Computed values

ZnIn2O2Se2 (space group C2, No. 5) / PBEsol / min. optical phonon freq. at Γ (imag. as negative): 60.40 cm-1
SrPdO3 (space group C2/m), +1% biaxial strain in the (010) plane / HSE06 / calculated smallest direct gap: 3.387 eV
GaN (space group Cmc2_1, No. 36) / PBEsol / V/N: 11.4 Å3/atom; vs experiment: GaN (P63mc): volume 11.52 Å³/atom (diffraction)
FeNi4 (space group I4/m, No. 87) / r2SCAN / V/N: 10.8 Å3/atom
Mg3HgSe4 (space group P-43m, No. 215), biaxially strained by +0.8% in the (111) plane / r2SCAN / lattice parameter a: 6.018 Å / calculated density: 4.492 g cm⁻³ / mean nearest-neighbour distance: 2.588 Å / shortest Se–neighbor distance in the first coordination shell: 2.573 Å / first-shell Se bond distance (max.): 2.690 Å / out-of-plane strain normal to (111): -0.655 %
VTaP2 (space group P-3m1, No. 164) / PBEsol / bulk resistivity × MFP, basal plane: 15.48 10⁻¹⁶ Ω m² / ρ_0 × λ (∥ c): 17.47 10⁻¹⁶ Ω m² / ν_H: 0.246 / polycrystalline longitudinal elastic wave velocity v_l: 6.480 km/s / polycrystalline shear wave velocity: 3.759 km/s / θ_D from elastic constants: 512.8 K
La2NiP2 (space group I4/mmm, No. 139), biaxially strained by +3% in the (100) plane, cell otherwise fixed / HSE06 / min. optical phonon freq. at Γ (imag. as negative): 66.70 cm-1
GaAl3SbAs3 (space group R3m) / HSE06 / calculated VBM–CBM gap: 1.13 eV
Co2PdSn4 (space group R-3m) / HSE03 / calculated VBM–CBM gap: 0.00 eV
L21 FeCo2Ga, -0.75% axial strain in the [111] direction / r2SCAN / min. optical phonon freq. at Γ (imag. as negative): 225.5 cm-1
CsKS (space group P4/nmm, No. 129) / PBEsol / hole eff. mass (directional harmonic avg.): 1.599 m0 / polycrystalline shear modulus in the Voigt-Reuss-Hill approximation: 7.80 GPa / Young's modulus E in the Hill approximation: 20.50 GPa / elastic constant C11: 30.85 GPa / elastic constant C12: 6.80 GPa
TlCdRhCl6 (space group P312, No. 149), biaxially strained by +0.5% in the (10-10) plane / GW (G₀W₀@PBEsol) / calculated smallest direct gap: 3.358 eV
Cr6AlGa2C3 (space group C2/m, No. 12) / PBEsol / formation energy referenced to the R-3m phases of Cr2AlC and Cr2GaC: 0.342 meV atom⁻¹ / ν_H: 0.311 / polycrystalline longitudinal elastic wave velocity v_l: 6.737 km/s / polycrystalline shear wave velocity: 3.526 km/s / θ_D from elastic constants: 528.9 K
Zr3Pd4As4 (space group I-42m, No. 121) / PBEsol / incompressibility: 120 GPa
SnCGeSi5 (space group Pmm2, No. 25) / HSE06 / density of states within about 0.4 eV of the Fermi energy: 0.059 states/eV per atom / polycrystalline shear modulus in the Voigt-Reuss-Hill approximation: 64.22 GPa / Young's modulus E in the Hill approximation: 157.0 GPa / highest phonon frequency at q = 0 for the cell used in the calculation: 690.2 cm-1 / formation energy referenced to the Pmm2 phases of Sn2GeSi5 and C2GeSi5: 160.5 meV atom⁻¹ / ν_H: 0.223
CaFeCoP2 (space group I-4m2, No. 119), in the unit cell of BaFeCoP2 / HSE12s / density of states within about 0.2 eV of the Fermi energy: 0.280 states/eV per atom
LaInO3 (space group P6_3/mmc, No. 194), -1% axial strain in the [11-20] direction / MACE-MPA-0+D3(BJ) (machine-learned potential) / E(ε) − E(0): 0.605 meV atom⁻¹ / axial stress under uniaxial loading (tensile positive): -1.226 GPa
Ca2Rh2Zn (space group Immm, No. 71) / PBEsol / min. optical phonon freq. at Γ (imag. as negative): 84.99 cm-1
MgBi2O6 (space group P4_2/mnm, No. 136) / PBEsol / min. optical phonon freq. at Γ (imag. as negative): 65.08 cm-1
Cs2NaAsBr6 (space group Fm-3m, No. 225), in the unit cell of Cs2NaInBr6 / sX-LDA / calculated smallest direct gap: 3.075 eV
In7P5As2 (space group R3m, No. 160) / r2SCAN / hole eff. mass (directional harmonic avg.): 0.153 m0
Sr3PdAs4 (space group Immm, No. 71), biaxially strained by +2.4% in the (001) plane / r2SCAN / V/N: 28.1 Å3/atom
Mg3Cd2HgS6 (space group P3m1) / vdW-DF (remark: doubtful: it includes the strain energy of another functional's geometry) / enthalpy of formation: -1.15 eV per atom
KSnFI2 (space group P2_1/m, No. 11), biaxially strained by -3% in the (001) plane / r²SCAN+D3(BJ) / E(ε) − E(0): 6.224 meV atom⁻¹ / average in-plane stress (σ_xx + σ_yy)/2 (tensile > 0): -1.109 GPa